Simulation summary

tetragonal Ge<sub>4</sub>Hf<sub>3</sub>Sb<sub>4</sub>Zr [No. 107], under 2 GPa
functional: GGA-PBEsol
V/N: 20 Å³/atom

PdAuMg [I4mm]
functional: SevenNet-l3i5 (machine-learned potential)
V/N: 17 Å³/atom

tetragonal Ga<sub>4</sub>TiV<sub>2</sub> [No. 139]
functional: SevenNet-l3i5 (machine-learned potential)
V/N: 15 Å³/atom

rhombohedral Ba<sub>4</sub>ClHN<sub>2</sub> [No. 166]
functional: HSE06 hybrid DFT
V/N: 26 Å³/atom

LuIrSi3 [I4mm]
functional: OFR2
V/N: 17 Å³/atom

NaLi2Zr3Rh3Sn3 [Imm2]
functional: GGA-PBEsol
V/N: 17 Å³/atom

scheelite-type BaWO4 [I41/a], started as C2/c
functional: DFT-LDA
V/N: 16 Å³/atom

chalcopyrite CuInS<sub>2</sub> [No. 122]
functional: N12-SX
V/N: 21 Å³/atom
experiment: volume = 21.22 Å³/atom (diffraction)

MgTiN2 [R-3m]
functional: B3PW91
V/N: 10 Å³/atom

rhombohedral NbS<sub>2</sub> [No. 166], under 1 GPa
functional: HSE06+D3(BJ)
V/N: 18 Å³/atom

tetragonal Ag<sub>2</sub>PbSe<sub>2</sub> [No. 139]
functional: PET-OMat-S (machine-learned potential)
V/N: 24 Å³/atom

Ba2AgCu [P4/mmm]
functional: DFT-LDA
V/N: 29 Å³/atom

trigonal Bi<sub>2</sub>Sr<sub>3</sub> [No. 164]
functional: HSE12s
V/N: 41 Å³/atom

Pb2Ge3Si3 [Amm2]
functional: SCAN
V/N: 26 Å³/atom

orthorhombic Al<sub>2</sub>Bi<sub>3</sub>Ga [No. 44]
functional: r2SCAN meta-GGA
V/N: 32 Å³/atom

tetragonal GeSe [No. 87]
functional: r2SCAN+rVV10
V/N: 28 Å³/atom
experiment: GeSe (Pnma): volume = 22.57 Å³/atom (diffraction)

tetragonal AlMgSn<sub>2</sub>Sr [No. 119]
functional: PBEsol+D3(BJ)
V/N: 25 Å³/atom

trigonal PtS<sub>3</sub>Se<sub>3</sub>Sn<sub>2</sub> [No. 156], -1.2% axial strain in the [0001] direction
functional: HSE06+D3(BJ)
V/N: 21 Å³/atom

monoclinic HfSi<sub>6</sub>TaV [No. 3]
functional: r2SCAN+D3(BJ)
V/N: 14 Å³/atom

cubic AuIn<sub>4</sub>Ni<sub>3</sub> [No. 229]
functional: r2SCAN+rVV10
V/N: 16 Å³/atom

tetragonal NiSn<sub>3</sub>Sr [No. 107]
functional: GGA-PBEsol
V/N: 24 Å³/atom
experiment: volume = 24.44 Å³/atom (diffraction)

triclinic Bi<sub>2</sub>CaMg<sub>3</sub>N<sub>6</sub> [No. 1]
functional: r2SCAN meta-GGA
V/N: 15 Å³/atom

tetragonal Pt<sub>8</sub>Ta [No. 139]
functional: r2SCAN meta-GGA
V/N: 15 Å³/atom

SrRhGe3 [I4mm], at 7.5 GPa
functional: r2SCAN+SOC
V/N: 19 Å³/atom